Calculations on NiCa$_{2}$N$_{2}$ (space group I4/mmm) with SevenNet-l3i5 (machine-learned potential) yield a mean atomic volume of 15.7 A^3/atom. In experiments on it, the volume is 15.56 Å³/atom (297 K, diffraction). With HISS, we obtain for Sn$_{2}$Ir$_{2}$Cd (space group P$\bar{3}$m1) a mean density of states in a window of roughly ±0.2 eV centred on E$_{F}$ of 0.287 states/eV per atom, a Voigt–Reuss–Hill shear modulus of 60.79 GPa, a Hill-averaged Young's modulus of 162.0 GPa, a c$_{11}$ of 227.7 GPa, a c$_{12}$ of 116.1 GPa and a c$_{13}$ of 122.5 GPa. With r2SCAN meta-GGA, we obtain for SnMgBaSe$_{4}$ (space group P4/nbm) a mean atomic volume of 31.8 A^3/atom. Calculations on HgPb2ICl3 (space group Cm) with vdW-DF2 yield a hole effective mass m$_{h}$* harmonically averaged over directions of 0.742 m_e. With DFT (PBEsol), we obtain for BiCu$_{3}$Se$_{4}$ (space group P$\bar{4}$3m) a mean atomic volume of 22.9 A^3/atom. Calculations on Co2HfSi2 (space group I4/mmm) (+2% biaxial strain in the (110) plane) with PET-OMat-S (machine-learned potential) yield an E$_{strain}$ of 12.05 meV/atom and an avg. in-plane stress (+ = tension) of 7.026 GPa. Calculations on In3GaAlN5 (space group Cm) with PET-OMat-S+D3(BJ) (machine-learned potential) yield a frequency of the lowest Γ-point optical mode (negative values denote imaginary frequencies) of 85.08 cm⁻¹. With r2SCAN meta-GGA, we obtain for HgCd$_{3}$S$_{3}$Se (space group P3m1) a formation energy from the elements of -0.66 eV/atom.